First-principles data

Ni3Sb2As2 [P21/c], (010) surface, 6.4 Å film by PBEsol -> density of states within about 0.2 eV of the Fermi level 1.019 states/eV per atom
ordered GaAs0.8Sb0.2 [I-4, No. 82], Cd at the Ga position (next to 4 As), 1 in 20 by EV93 -> calculated widest gap near the Fermi level 0.781 eV, calculated gap between filled and empty levels 0.000 eV
NiCuC4N4, neutral C antisite on the N site in a sheet, 20-atom cell by PBEsol -> electron affinity 5.9 eV
HfGe5N8 [R-3m, No. 166], P at the N position (next to 4 Ge), 1 in 16 by HSE06 (remark: doubtful: it includes the strain energy of another functional's geometry) -> substitution energy 2.2 eV
MgCu2Zn4 [R-3m, No. 166] by SevenNet-0 (machine-learned potential) -> lowest optical phonon at the zone centre (negative if imaginary) 48.33 cm⁻¹
Pt2S2SeTe [Cm], neutral Cu interstitial, 36-atom cell by rVV10 -> density of states within about 0.4 eV of the Fermi level 0.329 states/eV per atom
Ti2CSb [R-3m], (11-20) surface, 8.0 Å film by PBEsol -> work function 4.0 eV
AuAg4CuSn4 [Pm, No. 6], Pb at the Sn position (next to 4 Ag, 1 Au, 2 Cu and 3 Sn), 25% Pb by WC -> density of states within about 0.4 eV of the Fermi level 0.352 states/eV per atom
CaRuCoSi2 [I-4m2], (100) surface, 8.0 Å film by MS-B86bl -> density of states within about 0.2 eV of the Fermi level 0.579 states/eV per atom
Sr2Zn3Ga4Ge [P-4m2], neutral Sr-on-Zn antisite (4-fold site), 30-atom cell by r2SCAN -> density of states within about 0.4 eV of the Fermi level 0.286 states/eV per atom
Zr6FeAl2 [P-62m, No. 189], neutral Fe antisite on the Zr site (13-fold site), 27-atom cell by r2SCAN -> density of states within about 0.4 eV of the Fermi level 0.948 states/eV per atom, spin polarisation near the Fermi level -6.58 %, net spin moment of the cell 3.69 μB, largest spin moment on one atom 3.016 μB
M-dysprosium niobate(010), 5.5 Å film by r2SCAN -> calculated band gap 0.8 eV [measured: bulk DyNbO4 (monoclinic fergusonite, C2/c): band gap = 4.93 eV (powder, UV-vis diffuse reflectance)]